DFT results

## monoclinic Si2O3(CO3) [C2, No. 5]
r²SCAN0 results
volume: 15.3 Å³ per atom

## rhombohedral TiTaC2 [R-3m, No. 166]
DFT-r2SCAN results
volume: 10.6 Å³ per atom

## orthorhombic Rb3AuGe4 [Pmmn, No. 59]
DFT-PBE results
volume: 34.6 Å³ per atom
experiment: volume = 32.68 Å³/atom (diffraction)

## rhombohedral YOCl
DFT-r2SCAN results
volume: 19.9 Å³ per atom
experiment: YOCl (P4/nmm): volume = 16.75 Å³/atom (diffraction)